[SevenNet-0 (machine-learned potential)] Rb3BAs2 (No. 15) (remark: doubtful: it relaxed to a cell whose proportions differ from the given one's by over 8%): cell volume per atom = 37 A^3/atom [measured: volume 34.62 Å³/atom (diffraction)]